Computed values

Formula; Symmetry; System; Theory; Result; observed
cubic lead zirconate; Pm-3m; -; r2SCAN; atomic volume 14.4 Å3/atom; PbZrO3 (Pbam): volume 14.27 Å³/atom (100 K, diffraction)
α-nickel(II) sulfide; P6_3/mmc; transition: Néel; HSE06 fit to orders; "Néel temperature in the mean-field approximation from a fit to HSE06 energies of magnetic configurations 933 K; paramagnetic Curie temperature θp by energy-mapping analysis with HSE06 -1088 K; magnon bandwidth W from a fit to HSE06 energies of magnetic configurations 251 meV; spin-wave speed c from a spin model fitted to HSE06 energies of magnetic orderings 88.6 km/s"; Curie-Weiss temperature -3000 K (β, NiAs type, powder, approximate, fit 300-750 K, magnetic susceptibility)